{"compound": "Ga₅C", "space_group": "I-4m2, tetragonal", "method": "r²SCAN", "average volume per atom [A^3/atom]": 16.3}
{"compound": "SrCaFe3RuSi4", "space_group": "P4/nmm", "method": "r²SCAN", "average volume per atom [A^3/atom]": 17.1}
{"compound": "Cu₅V₂O₁₀", "space_group": "P2₁/c, monoclinic", "expt.": "volume 11.50 Å³/atom (diffraction)", "method": "r2SCAN+U", "average volume per atom [A^3/atom]": 11.6}
{"compound": "Mg3SbP", "space_group": "C2/m", "method": "HSE06+D3", "average volume per atom [A^3/atom]": 23.6}
{"compound": "GeSi₂Te₅", "space_group": "P-3m1, trigonal", "method": "r2SCAN+rVV10", "average volume per atom [A^3/atom]": 29.2}
{"compound": "Mn₂As₂Se₅", "space_group": "P6₃/mmc, hexagonal", "method": "r2SCAN+rVV10", "average volume per atom [A^3/atom]": 21.6}
{"compound": "Cr₅B", "space_group": "Pmmm, orthorhombic", "method": "r²SCAN", "average volume per atom [A^3/atom]": 11.5}
{"compound": "ZnZrN", "space_group": "P4/nmm, tetragonal", "method": "r²SCAN", "average volume per atom [A^3/atom]": 12.8}